Simulation summary

RbOH [Cmc2₁, no. 36] by DFT-HSE06 => theoretical smallest direct gap 5.32 eV, theoretical band gap in the presence of spin-orbit coupling 5.32 eV
MnReSbO7 [P-3] by r²SCAN+U+rVV10 => theoretical smallest direct gap 2.23 eV, theoretical band gap in the presence of spin-orbit coupling 2.20 eV
YOF [P2₁/c, no. 14] by DFT-HSE06 => theoretical smallest direct gap 6.79 eV [expt.: YOF (R-3m): band gap = 7.2 eV (powder)]
Gd₃Lu₄ScH₈O₈ [P4̄m2, no. 115] by DFT-HSE06 => theoretical smallest direct gap 4.42 eV, theoretical band gap in the presence of spin-orbit coupling 4.20 eV
La3NTe3 [Cmce] by r²SCAN+rVV10 => theoretical smallest direct gap 1.15 eV
Li₄(BH₄)(NH₂)₃ [I2₁3, no. 199] by DFT-HSE06 => theoretical smallest direct gap 5.27 eV, volumetric mass density 1.03 g/cm^3, formation energy with respect to competing phases 21 meV atom⁻¹
CaGeOSe₂ [P2₁2₁2₁, no. 19] by DFT-HSE06 => theoretical smallest direct gap 3.38 eV
B3As2P [Cmc21] by DFT-HSE06 => theoretical smallest direct gap 1.90 eV, theoretical band gap in the presence of spin-orbit coupling 1.74 eV
AgIn₃Se₅ [Cm, no. 8] by r²SCAN+rVV10 => theoretical smallest direct gap 0.29 eV
Cs₂MnSe₂ [Pccm, no. 49] by DFT-HSE06 => theoretical smallest direct gap 2.47 eV
SrSiO3 [P63/mmc] by DFT-r2SCAN => theoretical smallest direct gap 6.05 eV
Si15O8N14 [Cmc21] by DFT-HSE06 => theoretical smallest direct gap 1.53 eV
Rb2GeCl4 [Pnma] by DFT-HSE06 => theoretical smallest direct gap 4.66 eV, theoretical band gap in the presence of spin-orbit coupling 4.65 eV
RbSnGeSiP3 [Cmc21] by DFT-HSE06 => theoretical smallest direct gap 1.89 eV
Ca₁₀O(PO₄)₆ [P6̄, no. 174] by DFT-HSE06 => theoretical smallest direct gap 4.42 eV
Ag₃NbO₄ [P1̄, no. 2] by DFT-HSE06 => theoretical smallest direct gap 2.08 eV
In₂(CO₃)₃ [R3̄c, no. 167] by DFT-HSE06 => theoretical smallest direct gap 5.54 eV, theoretical band gap in the presence of spin-orbit coupling 5.51 eV, volumetric mass density 3.66 g/cm^3, formation energy with respect to competing phases -7 meV atom⁻¹
ordered Mg₀.₅Zn₀.₅Te [P3m1, no. 156] by DFT-HSE06 => theoretical smallest direct gap 1.88 eV, theoretical band gap in the presence of spin-orbit coupling 1.63 eV
ZnTiO₃ [Fddd, no. 70] by DFT-HSE06 => theoretical smallest direct gap 4.38 eV, volumetric mass density 4.85 g/cm^3, formation energy with respect to competing phases 38 meV atom⁻¹ [expt.: ZnTiO3 (R-3): band gap = 3.06 eV, density = 5.12 g/cm³ (298 K)]
RaCu₄Se₃ [Cmcm, no. 63] by DFT-HSE06 => theoretical smallest direct gap 0.83 eV
Na8Si7O18 [R-3m] by DFT-HSE06 => theoretical smallest direct gap 6.65 eV
LiAl7O2N6 [P2/m] by DFT-HSE06 => theoretical smallest direct gap 5.29 eV
InN by DFT-HSE06 => theoretical smallest direct gap 0.67 eV, theoretical band gap in the presence of spin-orbit coupling 0.67 eV [expt.: band gap = 0.7 eV (300 K, direct), band gap = 0.7 eV (approximate)]
La₂W₂O₉ [Pbcn, no. 60] by DFT-HSE06 => theoretical smallest direct gap 3.70 eV
Be₃AlPON₄ [P2₁, no. 4] by DFT-HSE06 => theoretical smallest direct gap 7.22 eV
Cu₂V₄O₁₁ [C2/m, no. 12] by DFT-HSE06 => theoretical smallest direct gap 1.29 eV, volumetric mass density 2.74 g/cm^3, formation energy with respect to competing phases 69 meV atom⁻¹
Co₃Al₅O₁₂ [R3, no. 146] by DFT-HSE06 => theoretical smallest direct gap 4.19 eV
ScMoO₃ [Pnma, no. 62] by DFT-HSE06 => theoretical smallest direct gap 2.63 eV, theoretical band gap in the presence of spin-orbit coupling 2.49 eV
Bi₄PdO₅(SO₄)₂ [P4̄, no. 81] by DFT-HSE06 => theoretical smallest direct gap 2.30 eV
GaP₄N₇ [C2/c, no. 15] by DFT-HSE06 => theoretical smallest direct gap 4.59 eV, theoretical band gap in the presence of spin-orbit coupling 4.26 eV
ordered Mg₀.₅Zn₀.₅S [P3m1, no. 156] by DFT-HSE06 => theoretical smallest direct gap 3.32 eV
Sr₅Ir₂O₉ [P321, no. 150] by r²SCANh => theoretical smallest direct gap 1.22 eV, volumetric mass density 6.99 g/cm^3, formation energy with respect to competing phases 24 meV atom⁻¹